Computed values

Hf2SnSiO8 (I-4m2) was studied in r²SCAN, where its cell volume per atom equals 11.9 Å3/atom.
Within HISS+SOC, BaGeP2S8 (C2/m) is found to have a cell volume per atom of 23.2 Å3/atom.
Within PET-MAD-S 1.6 (machine-learned potential), Ca2SiTe4 (I-42m) is found to have a cell volume per atom of 41.8 Å3/atom.
Within AFQMC, cubic calcium metagermanate perovskite (Pm-3m) is found to have a cell volume per atom of 10.4 Å3/atom. As measured, CaGeO3 (Pnma) has a volume of 10.32 Å³/atom (diffraction).
Mg2Hg3OTe4 (R3m) was studied in GGA-PBEsol, where its cell volume per atom equals 30.4 Å3/atom.
Within GGA-PBEsol, AuAg2Zn (P4/mmm) is found to have a cell volume per atom of 16.0 Å3/atom.
α-Ta2C (P-3m1) (+0.8% biaxial strain in the (11-20) plane) was studied in DFT-LDA, where its cell volume per atom equals 13.6 Å3/atom. Measurements on unstrained Ta2C (P-3m1) find a volume of 13.77 Å³/atom (293 K, diffraction).
Within BEEF-vdW, ScRh2Si2 (Fmmm) is found to have a cell volume per atom of 15.7 Å3/atom.